| Formula | Symmetry | lab value | Theory | Remark | top zone-centre optical mode [1/cm] |
|---|---|---|---|---|---|
| Mg(NO₃)₂·2H₂O | P2₁/c | - | r²SCAN+rVV10 | without LO-TO splitting | 3682 |
| laurionite-type Pb(OH)Br | - | - | r2SCAN | without LO-TO splitting | 3736 |
| AgBi₂RhO₆ | R3 | - | r2SCAN | without LO-TO splitting | 558 |
| double perovskite Ba₂CoWO₆ | - | highest zone-centre phonon 800 cm⁻¹ (powder, Raman) | r²SCAN+U | without LO-TO splitting | 812 |
| Cu₄(NH₃)(CN₂)₂ | P6₃mc | - | r2SCAN | without LO-TO splitting | 3463 |
| Ba₂Cu₂Cd₂S₅ | C2/m | - | r2SCAN | without LO-TO splitting | 300 |
| CrTeSe₄ | C2/m | - | r²SCAN+rVV10 | without LO-TO splitting | 278 |
| Tb₃WO₆(BO₃) | P6₃ | - | r2SCAN | without LO-TO splitting | 1341 |
| CsFeCl₄ | Pnma | - | r²SCAN+U+rVV10 | without LO-TO splitting | 407 |
| CsGd₂Ag₃Te₅ | Cmcm | - | r²SCAN+rVV10 | without LO-TO splitting | 151 |
| laihunite (Fe₃Si₂O₈) | - | - | r²SCAN+U | without LO-TO splitting | 1028 |
| TlAgZnF₆ | P3̄1c | - | r2SCAN | without LO-TO splitting | 426 |